Computed values

Ta2VSi6 (Fmmm) / optB86b-vdW / E_f: -0.36 eV atom⁻¹
AlB3N3P (Pmm2), at 3 GPa / GFN1-xTB (tight binding) / atomic volume: 11.2 A^3/atom
Be2LiSiGe (P4/nmm), -0.5% biaxial strain in the (001) plane / DFT-LDA (remark: doubtful) / DOS within ~0.2 eV of EF: 0.199 states/eV per atom
MoSnS3Se (P3m1) / B3LYP / calculated Eg: 0.00 eV
TiNb2Mo5 (Cm) / MACE-MPA-0 (machine-learned potential) (remark: without LO-TO splitting) / ω_max(Γ): 264 cm⁻¹
HfLaKO4 (P4/nmm) / r²SCAN / calculated Eg: 3.90 eV
SnAlZn3Pt3 (Amm2) / LAK / DOS within ~0.2 eV of EF: 0.270 states/eV per atom
wurtzite AlSb, +0.5% biaxial strain in the (11-20) plane / AM05 / electron band mass: 0.15 m_0 [observed: unstrained AlSb (F-43m): electron mass = 0.3 m_e (optical)]
CuPt-ordered In2AsSb / GGA-PBEsol (remark: doubtful: it includes the strain energy of another functional's geometry) / E_f: -0.10 eV atom⁻¹
Ni2NbZr (Pm), -3.6% uniaxial strain along [010], other dimensions held / DFT-LDA / DOS within ~0.2 eV of EF: 1.100 states/eV per atom / mean magnitude of the group velocity on the Fermi surface: 2.042 10⁵ m/s
Si4CGe3 (Pm), +3.6% uniaxial strain along [001], other dimensions held / GGA-PBE / calculated Eg: 0.00 eV
B20 NiSi (P2_13) / optB86b-vdW / atomic volume: 11.4 A^3/atom [observed: NiSi (Pnma): volume = 12.15 Å³/atom (diffraction)]
cubic K2TeCl6 / DFT-LDA / reciprocal of the direction-averaged inverse hole effective mass: 1.699 m_0
AlCr6SiC4 (P-6m2) / GGA-PBE / magnetic moment per atom: 0.41 Bohr magnetons per atom
B2 CsCl / AM05 / atomic volume: 35.8 A^3/atom [observed: volume = 35.04 Å³/atom (diffraction)]
antiperovskite GaMn3C (Pm-3m), spins ferromagnetic / GGA-PBE / a-axis lattice constant: 3.809 Å / ρ: 7.410 g/cm^3 / mean nearest-neighbour distance: 2.062 Å [observed: GaMn3C (cubic antiperovskite, Pm-3m): a = 3.884 Å]
WP (I4_1md), +2% uniaxial strain along [100] / SevenNet-0 (machine-learned potential) / E_strain: 1.307 meV per atom / uniaxial stress (tension positive): 1.433 GPa
CdMnS2 (R3m) / SevenNet-0 (machine-learned potential) (remark: not the ground state) / atomic volume: 24.1 A^3/atom
InGaSb2 (C2/m) / SevenNet-0 (machine-learned potential) / atomic volume: 26.3 A^3/atom
1T-HfS2 / PBE+D3(BJ) / electron band mass: 0.55 m_0
LuLaO3 (P3m1), +3% biaxial strain in the (0001) plane, other dimensions held / GGA-PBEsol / mean nearest-neighbour distance: 2.332 Å / shortest center-to-vertex distance in the Lu coordination polyhedron: 2.142 Å / largest Lu–ligand distance in the first coordination shell: 2.291 Å
ScNbS4 (P2/m), +1.5% biaxial strain in the (100) plane / GGA-PBEsol / DOS within ~0.2 eV of EF: 0.130 states/eV per atom
VSc6Te2 (P-62m) / GGA-PBEsol / DOS within ~0.2 eV of EF: 0.740 states/eV per atom
Fe (Im-3m) / DFT-LDA / atomic volume: 10.4 A^3/atom [observed: volume = 11.64 Å³/atom (10 K, diffraction)]